Simulation summary

When NaScW2O8 [I-4] is calculated with PBE (remark: doubtful), the hole effective mass (harmonic mean over directions) is 2.097 m0.

We ran PBEsol on Pd2TiZrSi4 [Pm, no. 6] and found that its mean atomic volume is 15.2 Å³ per atom.

We ran rigid-ion Morse (force field) on Ti2ZrSr3O9 [P4/mmm, no. 123] (+2.4% (001) biaxial strain) and found that its mean atomic volume is 13.4 Å³ per atom.

When wurtzite MgTe [P63mc] (-1.2% biaxial strain in the (0001) plane) is calculated with LDA, the E_strained − E_unstrained is 1.915 meV per atom and the mean in-plane stress σ∥ (positive = tensile) is -0.783 GPa.

We ran PBEsol on PbHfCaSrO6 [F-43m, no. 216] and found that its mean atomic volume is 14.2 Å³ per atom.

When CrNa2GeO5 [P2_12_12, no. 18] is calculated with PBE+U, the mean atomic volume is 12.9 Å³ per atom.

When Hf2N2O [Cmc21] is calculated with MACE-MPA-0 (machine-learned potential) (remark: doubtful: it relaxed to a cell whose proportions differ from the given one's by over 8%), the E_f is -2.32 eV per atom.

When Ir4Mo2NbTaSi4 [Pm, no. 6] (-2.4% (001) biaxial strain) is calculated with rSCAN, the DOS within ~0.4 eV of EF is 0.409 states/eV per atom, the spin polarization ratio near the Fermi energy is 8.09 % and the maximum spin magnetic moment on a single atom is 0.526 Bohr magnetons.

We ran PBE on LuNi5 [P6/mmm] (+1% uniaxial strain along [1-100]) and found that its theoretical energy gap is 0.00 eV.

We ran PBE on Hf3N4 [I-43d] and found that its E_f is -1.66 eV per atom.

We ran PBE on an ultrathin sheet of BiSnSbTe4 (in-plane εxx = εyy = -3%) and found that its IP is 4.73 eV.

When Ni2CoFe3 [C2/m, no. 12] (+2% (001) biaxial strain) is calculated with PBE, the a-axis length is 8.020 Å, the cell parameter along the b axis is 3.674 Å, the unit-cell edge length c is 9.931 Å, the mass density is 8.274 g/cm^3, the ⟨dNN⟩ is 2.477 Å and the min. Ni–1NN distance is 2.480 Å.

When PtNiCo2 [I4/mmm, no. 139] (keeping the Co2NiCu lattice) is calculated with PBEsol, the magnetization M is 1.06 μB/atom.

We ran r2SCAN on CsTlCl3 (cesium thallium trichloride) [Fm-3m, no. 225] (-1% (001) biaxial strain) and found that its mass density is 4.307 g/cm^3, its ⟨dNN⟩ is 2.895 Å, its min. Cs–1NN distance is 3.910 Å, its d_max from Cs to its first coordination shell is 3.939 Å and its lattice strain Δd/d0 of the (001) planes is 0.458 %.

We ran BLYP on W2S3Se [P-6m2] (P-6m2 order with 15% unlike pairs) (remark: doubtful: it includes the strain energy of another functional's geometry) and found that its energy relative to the P-3m1 ordering with 20% unlike pairs is -0.118 meV per atom.

When Y4P3F3 [P2/m, no. 10] is calculated with PBE (remark: without LO-TO splitting), the maximum zone-center phonon frequency (no LO-TO splitting) is 519 cm^-1.

We ran GLLB-SC on a sheet of Ge2CO2 (+1.5% biaxial strain in its plane) and found that its theoretical Eg^dir is 3.591 eV.

When Ni2VRuSi8 [P4/mmm, no. 123] is calculated with PBE, the E_f is -0.24 eV per atom.

We ran PBEsol on Pb4S3Se [R-3m, no. 166] and found that its mean atomic volume is 26.3 Å³ per atom.

When W2IrCo5 [Amm2] (on the lattice of Ta2IrCo5) is calculated with PBE, the theoretical energy gap is 0.00 eV.

We ran PBEsol on WSiC2 [P3m1, no. 156] (ε_biax = +1% in the (0001) plane, all other strains zero) and found that its ⟨dNN⟩ is 1.946 Å, its min. W–1NN distance is 2.008 Å and its d_max from W to its first coordination shell is 2.108 Å.

When MgCa3LiB3N6 [R-3m, no. 166] (+3.6% (0001) biaxial strain) is calculated with r2SCAN+D3(BJ)-ATM, the ⟨ε∞⟩ is 4.100, the direction-averaged n(0) is 2.025 and the ne − no is -0.033.

We ran r2SCAN on SnCu3 [P6_3/mmc, no. 194] (uniaxial strain ∥ [1-100]: +1.5%) and found that its tension-positive uniaxial stress is 0.983 GPa.

We ran PBE+U on PtGdGe [Pnma, no. 62] and found that its a-axis length is 7.144 Å, its cell parameter along the b axis is 4.411 Å and its unit-cell edge length c is 7.686 Å.

When BaSrTi2O6 (BST 50/50) [Imm2, no. 44] (uniaxially strained by +2.4% along [100], zero transverse strain) is calculated with PBE, the theoretical Eg^dir is 2.154 eV. As measured, BaSrTi2O6 (alloy, Pm-3m) has a smallest direct gap of 3.96 eV (film, optical transmittance).

We ran r2SCAN on WSe3 (tungsten triselenide) [Pm-3m, no. 221] and found that its mean atomic volume is 29.5 Å³ per atom.

When an ultrathin sheet of Sn2GeS6 is calculated with HSE06, the IP is 7.27 eV.

When ZrTi4N5 [Immm] (at 3 GPa) is calculated with AM05, the DOS within ~0.2 eV of EF is 0.384 states/eV per atom.

When Sb6Se2Te7 [C2/m, no. 12] is calculated with r2SCAN+D3(BJ), the mean atomic volume is 31.6 Å³ per atom.

When HgCoPb2O4 [P4/mmm, no. 123] is calculated with HSEsol, the maximum spin magnetic moment on a single atom is 0.217 Bohr magnetons.

When FeSi-type OsSi [P213] (+1% biaxial strain in the (111) plane) is calculated with PBEsol, the frequency of the lowest Γ-point optical mode (negative values denote imaginary frequencies) is 120.1 cm^-1.

When CrAuO2 [C2/m, no. 12] is calculated with rev-vdW-DF2, the maximum spin magnetic moment on a single atom is 2.681 Bohr magnetons.